Within r2SCAN+rVV10, As4S3 [P2_13] is found to have a cell volume per atom of 27 Å³ per atom. Experiment gives As4S3 (Pnma) a volume of 26.08 Å³/atom (diffraction).
Within r2SCAN+rVV10, Fr6ScSb3 (francium scandium antimonide) [P2_1/m] is found to have a cell volume per atom of 48 Å³ per atom.
Within r2SCAN+rVV10, Li5InTe3 (lithium indium telluride) [P-3m1] is found to have a cell volume per atom of 25 Å³ per atom.
CaEr3Co7Si7 (calcium erbium cobalt silicide) [P4/nmm] was studied in r²SCAN, where its cell volume per atom equals 15 Å³ per atom.
ThSiC2 [P2_1/c] was studied in r²SCAN, where its cell volume per atom equals 15 Å³ per atom.
Within r²SCAN, Rb3VO4 (rubidium vanadium oxide) [P2_13] is found to have a cell volume per atom of 20 Å³ per atom.
Mo2Zn [P21/m] was studied in r²SCAN, where its cell volume per atom equals 15 Å³ per atom.
Within r²SCAN, Hf4TeO10 [P-1] is found to have a cell volume per atom of 12 Å³ per atom.
Within HSE, Sc7ZrV7O29(CO3) [Cm] is found to have a cell volume per atom of 12 Å³ per atom.
Within HSE, SrSbO3 [P2_1/c] is found to have a cell volume per atom of 14 Å³ per atom.
LiMg2AlTeSe3 [Pmn2_1] was studied in r2SCAN+rVV10, where its cell volume per atom equals 26 Å³ per atom.
Within r²SCAN, Sc2Zr6C7 [Fm-3m] is found to have a cell volume per atom of 14 Å³ per atom.
LuPa3N4 (lutetium protactinium nitride) [P4/nmm] was studied in r²SCAN, where its cell volume per atom equals 15 Å³ per atom.
Within r2SCAN+rVV10, Si13Se2 [P-4m2] is found to have a cell volume per atom of 21 Å³ per atom.
Within r2SCAN+rVV10, Ni26Bi15S16 (nickel bismuth sulfide) [Pm] is found to have a cell volume per atom of 18 Å³ per atom.
MgSeO4·2H2O [I-43d] was studied in r²SCAN, where its cell volume per atom equals 10 Å³ per atom.
Co2GaGe2 (cobalt gallium germanide) [P-3m1] was studied in r²SCAN, where its cell volume per atom equals 13 Å³ per atom.
AuGe7V16O48 [P1] was studied in r2SCAN+U, where its cell volume per atom equals 10 Å³ per atom.
Ta2Te2O11 [P2_1/c] was studied in r²SCAN, where its cell volume per atom equals 12 Å³ per atom.
Pr2SiO4Te [Pbcm] was studied in r²SCAN, where its cell volume per atom equals 16 Å³ per atom. Measurements on it find a volume of 16.14 Å³/atom (diffraction).
Within r2SCAN+U, Ni5Co3O8 [Im-3m] is found to have a cell volume per atom of 9 Å³ per atom.
GaAlO3 (gallium aluminum oxide) [Pna2_1] was studied in HSE, where its cell volume per atom equals 10 Å³ per atom.
Within r²SCAN, Y3CuO (yttrium copper oxide) [Cmcm] is found to have a cell volume per atom of 20 Å³ per atom.
Within r2SCAN+rVV10, SnVO3(PO4) [P-1] is found to have a cell volume per atom of 15 Å³ per atom.